Computed values

compound, space group, system, lab value, theory, remark, result
HfCoP, No. 62, electron carriers, -, r2SCAN + spin-orbit coupling, "The undoped crystal's own electrons and holes change the coefficient by 10 μV/K or more up to 10²⁰ per cm³ at 300 K, up to 10²¹ at 600 K and up to 10²¹ at 900 K, and the second set's often at heavier doping and lower temperature too. Those values hang on the overlap, and on giving electrons and holes the same relaxation time. r2SCAN can close a real gap. HSE06 gives these bands no gap", absolute Seebeck coefficient S(T = 600 K) at doping level N = 1e+18 cm⁻³ -34 μV K⁻¹; absolute Seebeck coefficient S(T = 600 K) at doping level N = 1e+19 cm⁻³ -35 μV K⁻¹; absolute Seebeck coefficient S(T = 600 K) at doping level N = 1e+20 cm⁻³ -42 μV K⁻¹; absolute Seebeck coefficient S(T = 600 K) at doping level N = 1e+21 cm⁻³ -59 μV K⁻¹
Ba(O2)2, No. 15, -, -, DFT (r2SCAN), -, magnetisation μ0M 0.32 T; Fermi-level spin polarization -100 %
chalcopyrite ZnSnSb2, -, at 300 K, "thermal conductivity = 4.1 W/(m K) (polycrystal, 85% dense, 295 K, less the electrons' part, laser flash)", r2SCAN+rVV10, -, lattice thermal conductivity 12 W/(m K); isotopically pure lattice thermal conductivity 12 W/(m K); lattice thermal conductivity at a grain size of 100 nm 5.1 W/(m K); lattice thermal diffusivity αL 9.4 mm²/s; ρc_v 1.28 MJ/(m³ K); Cv-weighted anharmonic phonon linewidth as % of frequency 0.84
LiGaGe-type LiZnSb, -, -, -, hybrid DFT (HSE06), -, optical dielectric constant 13.7; n 3.71; optical anisotropy Δn 0.133; reflectance in the transparent region below the gap 0.331; electronic polarizability 11.7 Å³ per formula unit
CsTi2Cl7, P2/c, -, -, r2SCAN+U+rVV10, -, "rms vibrational amplitude of Cl in the a direction at 298 K 0.146 Å; RMS atomic displacement (Cl, b axis, 298 K) 0.131 Å; rms thermal displacement of Cl atoms parallel to c at 298 K 0.139 Å"
Li5BiO5, No. 12, -, -, DFT (r2SCAN), -, Kurtz–Perry effective second-harmonic generation coefficient dKP 0.00 pm/V; d_max for E(2ω) ∥ E(ω) 0.00 pm/V
Hf2Ru3Sb2, R3m, electrons, -, r2SCAN + spin-orbit coupling, "The undoped crystal's own electrons and holes change the coefficient by 10 μV/K or more up to 10¹⁹ per cm³ at 600 K and up to 10²⁰ at 900 K, and the second set's often at heavier doping and lower temperature too. Those values, of which some even have their sign reversed, hang on the gap, and on giving electrons and holes the same relaxation time. HSE06 gives these bands a gap of 1.05 eV", absolute Seebeck coefficient S(T = 900 K) at doping level N = 1e+18 cm⁻³ 328 μV K⁻¹; absolute Seebeck coefficient S(T = 900 K) at doping level N = 1e+19 cm⁻³ 217 μV K⁻¹; absolute Seebeck coefficient S(T = 900 K) at doping level N = 1e+20 cm⁻³ -419 μV K⁻¹; absolute Seebeck coefficient S(T = 900 K) at doping level N = 1e+21 cm⁻³ -298 μV K⁻¹
Gd2ReO5, No. 85, -, -, DFT (r2SCAN), -, one-dimensional rms displacement of Gd atoms at 298 K 0.068 Å; one-dimensional rms displacement of Re atoms at 298 K 0.059 Å; one-dimensional rms displacement of O atoms at 298 K 0.081 Å